{"formula": "γ-GaSe", "sg": "R3m", "xc": "PET-OMAD-S+D3(BJ) (machine-learned potential)", "mean atomic volume [Å3/atom]": 22.9, "expt.": "GaSe (P63/mmc): volume 24.13 Å³/atom (diffraction)"}